Computed values

formula, symmetry, system, theory, remark, net magnetic moment [μB/atom], measured
Lu6Co2Al, Immm, -, DFT (PBE), -, 0.0, -
MnSe, P63/mmc, -, DFT (PBE), not the ground state, 2.2, -
Co₃AsO₇, "R3m, No. 160", -, r2SCAN meta-GGA, -, 0.0, -
ZrVS₄, "P3̄m1, No. 164", +1% biaxial strain in the (0001) plane, DFT-LDA, -, 0.2, -
Sr2RuNbO6, P4/mmm, -, DFT (PBE), -, 0.1, -
Li₃Mn₂Ni₂O₈, "P1̄, No. 2", -, r2SCAN meta-GGA, -, 0.6, -
MnCu₅, "P2/m, No. 10", +2.25% uniaxial strain along [001], DFT (PBEsol), -, 0.6, -
stranskiite (CuZn₂As₂O₈), -, +2.25% biaxial strain in the (010) plane, r2SCAN meta-GGA, -, 0.1, -
Co₂FeAl, "P4/mmm, No. 123", -, DFT (PBEsol), -, 1.3, "Co2FeAl (Fm-3m): saturation moment per atom 1.32 μB (low temperature compared to Tc, SQUID magnetometry)"
BaSrCoNiO5, Pmmm, -, PBE+U, "doubtful: the run may have ended in a false, metastable or unconverged electronic or spin state", 0.6, -
TiFeTe₄, "P2/m, No. 10", -, DFT (PBEsol), not the ground state, 0.2, -
Mg2LaNi9, R-3m, +1% biaxial strain in the (0001) plane, optB88-vdW, -, 0.2, -
Fe₃CoPt₄, "C2/m, No. 12", +0.5% uniaxial strain along [001], DFT (PBEsol), -, 1.5, -
V₃Sn₂O₉, "Cc, No. 9", -, r2SCAN meta-GGA, -, 0.1, -
CoCu₃, "Pmmm, No. 47", +1% biaxial strain in the (001) plane, DFT (PBE), -, 0.4, -
CoCu, R-3m, -, rSCAN, -, 0.9, -
Co3Fe, Pm-3m, on the lattice of Pt3Fe, DFT (PBEsol), -, 2.0, -
NbMnSi, "P6̄2m, No. 189", -, vdW-DF-cx, -, 0.2, -
rock-salt GdS, -, "+3% biaxial strain in the (11-20) plane, other dimensions held", DFT (PBEsol), -, 0.0, -
NiAs-type CrTe, P63/mmc, -, DFT (PBEsol), -, 1.7, "saturation moment per atom 1.23 μB (B8_1 (NiAs type), given as 2S)"
Ba₂FeNbO₆, "P4/mmm, No. 123", +0.8% biaxial strain in the (110) plane, DFT (PBE), -, 0.4, -
Ni₄N, "Pm3̄m, No. 221", +0.5% biaxial strain in the (110) plane, r2SCAN meta-GGA, -, 0.4, -
CaLi₉Co₂, "P6/mmm, No. 191", -, DFT (PBEsol), -, 0.2, -
YBaCuFeO₅, "P4mm, No. 99", "+2.4% biaxial strain in the (001) plane, other dimensions held", DFT (PBEsol), -, 0.5, -
LiFeF₄, "I4₁/amd, No. 141", at 7.5 GPa, mBJ, not the ground state, 0.8, -
Li₂LaV₂O₇, "I4/mmm, No. 139", -, r2SCAN meta-GGA, -, 0.1, -
Y10NiHg3, P63/mmc, -, DFT (PBE), -, 0.0, -
hexagonal Laves phase NbFe₂, -, +0.75% shear strain between [0001] and [1-100], DFT (PBEsol), -, 0.7, -
CoCl₂, "I4̄2d, No. 122", -, r2SCAN meta-GGA, not the ground state, 1.0, -
Heusler MnFe₂Al, "Fm3̄m, No. 225", +1.6% uniaxial strain along [110], DFT (PBEsol), not the ground state, 0.5, unstrained MnFe2Al (Fm-3m): saturation moment per atom 0.295 μB (spontaneous magnetisation)
Mn₃GaN, "Pm3̄m, No. 221", +0.5% biaxial strain in the (001) plane, DFT (PBEsol), -, 0.6, -
BaSrRu₂O₆, "Imm2, No. 44", +2% biaxial strain in the (001) plane, DFT-LDA, doubtful, 0.3, -